First-principles data

Q: What does HSE06 hybrid DFT give for BiCaBaSbO$_{6}$ in R3, rhombohedral?
A: The theoretical E$_{g}$ is 3.3 eV.

Task: estimate the r2SCANh result for Mg$_{2}$CaAsSb in P3m1, trigonal.
Answer: theoretical E$_{g}$ 1.8 eV

Task: estimate the r2SCAN0 result for ilmenite-type MgGeO3 in R-3 (-1% uniaxial strain along [0001]).
Answer: theoretical E$_{g}$ 7.2 eV
In experiments on unstrained MgGeO3 (Pbca), the optical gap is 5.68 eV (polycrystal, 295 K, diffuse reflectance).

Q: What does HISS+SOC give for IrSb$_{2}$ in Fm$\bar{3}$m, cubic?
A: The theoretical E$_{g}$ is 0.0 eV.
Experiment gives IrSb2 (P21/c) a band gap of 0.98 eV (polycrystal, from high-temperature transport measurements).